Simulation summary

r2SCAN+U run on CsCuNi3O8 in P63/mmc finished: largest atomic moment = 1.00 μB, magnetisation = 0.00 T, lead of parallel spins over the best other order = -27 meV per magnetic atom
DFT-r2SCAN run on BeAl2O4 (beryllium aluminium oxide) in Fd-3m, (100) slab (remark: may be polar) finished: surface energy = 2.70 J/m2
DFT-r2SCAN run on Nb4BeSi(102) surface in P4/mcc finished: work function = 4.07 eV
r2SCAN+rVV10 run on TiSn3O5 in P2_1/c finished: volume = 15.7 Å³/atom
DFT-r2SCAN run on Cu2Sb-type MnAlGe in P4/nmm finished: largest atomic moment = 2.57 μB, magnetisation = 0.63 T, size of the spin polarisation at Fermi level = 45 %, lead of parallel spins over the best other order = 24.4 meV per magnetic atom [expt.: ordered moment = 1.7 μB (Cu2Sb type, for Mn, M(I) site), saturation magnetisation = 0.36 T]
DFT-r2SCAN run on CuCr4VOS7(0001) surface in R3m (remark: may be polar) finished: surface energy = 1.18 J/m2
r2SCAN+rVV10 run on Mg2HgCdTe4 in R3m, (11-23) surface finished: surface energy = 0.46 J/m2
r2SCAN+rVV10 run on Cu3In3Ga2P2S6 in Cm finished: volume = 20.7 Å³/atom
derived from r2SCAN and from the RPA on formation and cohesion (on r2SCAN's orbitals) run on Hf2Zr2CN3 in R-3m finished: disagreement between the RPA's formation energy and the functional's = 0.09 eV per atom
DFT-r2SCAN run on Sc2Zr2O7 in Amm2 finished: density = 4.96 g/cm³, energy above competing phases = 95 meV/atom, cohesive energy = 7.27 eV/atom
DFT-r2SCAN run on LiFe2Pd3Al6 in P4mm finished: volume = 13.3 Å³/atom
DFT-HSE06 run on delafossite copper(I) gallium oxide finished: computed band gap = 2.45 eV [expt.: band gap = 2.55 eV (powder, optical absorption)]
r2SCAN+rVV10 run on Ta(CN2)N in Pm finished: magnetic moment = 0.00 μB/atom
DFT-r2SCAN run on alpha-MnTe in P63/mmc finished: shear modulus = 25 GPa, Young's modulus = 65 GPa [expt.: MnTe (F-43m): Young's modulus = 34 GPa (film, nanoindentation on the)]
LAK run on Zn3Si7P6 in I-43m finished: volume = 19.8 Å³/atom
r2SCAN+rVV10 run on TiSb2O7 in P21/c, no spin finished: computed least direct gap = 1.67 eV